Calculated properties

1. trigonal LaSc3Al8 in P3m1, Nb_Sc (next to 12 Al, 1 La and 3 Sc), 1-in-9 replacement: r2SCAN meta-GGA lattice constant a 5.404 Å, lattice constant c 8.984 Å, mean distance from the doped site to its 16 nearest neighbours 3.156 Å, change in volume per atom -1.210 %
2. trigonal In2Sn7 in P-31m: vdW-DF-cx density of states within about 0.2 eV of the Fermi level 0.442 states/eV per atom
3. zinc-blende BP in F-43m, (110) surface, 14.4 Å film: DFT (PBEsol) calculated band gap 0.26 eV; vs lab value: bulk BP (F-43m): band gap 2.1 eV
4. monoclinic In4HgTe3 in P2/c, (110) surface, 11.1 Å thin film: r2SCAN meta-GGA calculated band gap 0.00 eV
5. trigonal RhTeBr in P3m1, 2D slab, 4 ML: r2SCAN+D3(BJ) (remark: doubtful) work function 3.98 eV
6. cubic TiWMoAl in F-43m: DFT (PBEsol) density of states within about 0.4 eV of the Fermi level 0.895 states/eV per atom
7. triclinic Ir2IBr5 in P1: rev-vdW-DF2 (remark: doubtful) hole mass (harmonic mean over directions) 1.994 m_e
8. orthorhombic Mg8Pt2Bi3 in Cmmm: r2SCAN meta-GGA lattice constant a 9.068 Å, lattice constant b 14.98 Å, lattice constant c 4.556 Å